DFT results

Q: What does DFT (PBEsol) give for W6IrPt [P4/mmm]?
A: The cell volume per atom is 15.3 A^3/atom.

Task: estimate the r2SCAN meta-GGA result for an isolated sheet of HfSSe.
Answer: calculated energy band gap 1.24 eV

Q: What does rev-vdW-DF2 give for SbB2N3 [P6_3/mmc]?
A: The cell volume per atom is 11.7 A^3/atom.

Q: What does DFT (PBE) give for BaPbTi2O6 [Amm2] (at the lattice parameters of BaPbZr2O6)?
A: The m_h* (harmonic average over directions) is 1.633 m_e.

Task: estimate the PET-MAD-S 1.6 (machine-learned potential) result for hP12-WB2 [P6_3/mmc] ((10-10) biaxial strain, ε = -1%).
Answer: cell volume per atom 9.0 A^3/atom
In experiments on unstrained WB2 (P63/mmc), the volume is 8.91 Å³/atom (diffraction).

Task: estimate the DFT (PBE) result for a sheet of HfSnSe4 (+2% uniaxial strain along a shortest lattice vector, other dimensions held).
Answer: electron work function 5.98 eV

Task: estimate the SevenNet-l3i5 (machine-learned potential) result for Al3PAs2 [P3m1] (at 2 GPa).
Answer: cell volume per atom 21.9 A^3/atom

Task: estimate the PBE+D3 result for H-LaBO3 [P2_1/m] (ε = +2% along [001], all other strain components zero).
Answer: calculated energy band gap 4.13 eV

Task: estimate the DFT-LDA result for W3MoS8 [P-6m2].
Answer: m_h* (harmonic average over directions) 0.693 m_e

Task: estimate the DFT (PBEsol) result for L12 CoNi3 [Pm-3m].
Answer: formation energy per atom 0.01 eV atom⁻¹

Q: What does SevenNet-l3i5 (machine-learned potential) give for La3TiAl2O9 [P4/mmm]?
A: The VRH shear modulus G is 90.81 GPa, the Hill Young's modulus E_H is 235.7 GPa, the elastic constant C11 is 311.9 GPa, the elastic constant C12 is 149.8 GPa, the elastic constant C13 is 134.7 GPa and the elastic constant C33 is 288.0 GPa.

Task: estimate the DFT (PBEsol) result for Ta7NbC2N2 [Pm] (biaxially strained by -3.6% in the (010) plane, cell otherwise fixed).
Answer: DOS near E_F (about ±0.4 eV) 0.338 states/eV per atom, ΔE vs. the undeformed cell 79.39 meV/atom and ⟨σ_∥⟩ (tension positive) -28.66 GPa

Q: What does PET-OMat-S (machine-learned potential) give for SiGe [P3m1]?
A: The elastic constant C44 is 46.59 GPa, the ν_VRH is 0.207, the empirically estimated Vickers hardness is 7.888 GPa, the polycrystalline longitudinal sound velocity is 6.091 km s⁻¹, the transverse sound velocity v_t of the polycrystalline aggregate is 3.704 km s⁻¹ and the Debye temperature from elastic constants is 435.0 K.

Q: What does DFT (PBEsol) give for chalcopyrite InGaP2 ((001) biaxial strain, ε = +3%)?
A: The ΔE vs. the undeformed cell is 13.03 meV/atom and the ⟨σ_∥⟩ (tension positive) is 3.028 GPa.

Q: What does DFT (PBEsol) give for ceria (CeO2) [Fm-3m] (remark: without LO-TO splitting)?
A: The top zone-centre optical mode is 435 cm-1.
In the lab, CeO2 (Fm-3m) shows a highest zone-centre phonon of 462 cm⁻¹ (cubic fluorite, powder, Raman spectroscopy).

Q: What does optB86b-vdW give for InN [P-6m2]?
A: The calculated energy band gap is 0.00 eV.
In experiments on InN (P63mc), the band gap is 0.68 eV (300 K, direct).